- trigonal hafnium zirconium selenide (HfZr2Se6) (P-3m1): DD-r2SCANH with spin-orbit coupling theoretical VBM–CBM gap 1.0 eV
- tetragonal ordered AgGa0.5Al0.5S2 (I-4): r2SCANh theoretical VBM–CBM gap 2.7 eV
- triclinic copper scandium iridium oxide (CuSc17Ir6O36) (P1): HSE06 theoretical VBM–CBM gap 1.1 eV
- orthorhombic zinc beryllium oxide (Zn2BeO3) (Cmc21): HSE06 theoretical VBM–CBM gap 4.0 eV
- tetragonal rhodium beryllium silicide (Rh4Be3Si) (I4/mmm): r2SCAN theoretical VBM–CBM gap 0.0 eV
- monoclinic Sn4(CO3)Cl6·H2O (P21/m): HSE06 theoretical VBM–CBM gap 3.8 eV
- monoclinic lutetium uranium oxide (Lu2UO6) (P2/c): HSE06 theoretical VBM–CBM gap 2.9 eV
- monoclinic Ba6Ge2O (P21/c): HSE06 with spin-orbit coupling theoretical VBM–CBM gap 0.3 eV
- orthorhombic indium monosulfide (Pnnm): HSE06 theoretical VBM–CBM gap 2.5 eV [experiment: band gap 2.11 eV (orthorhombic, single crystal, 10 K, optical absorption)]
- monoclinic silver zirconium telluride (Ag2ZrTe3) (C2/m): HSE06 with spin-orbit coupling theoretical VBM–CBM gap 0.8 eV
- La3Pd4P4 (Immm): r2SCAN theoretical VBM–CBM gap 0.0 eV
- Ba8Ti3Nb4O24 (P-3m1): HSE06 theoretical VBM–CBM gap 3.5 eV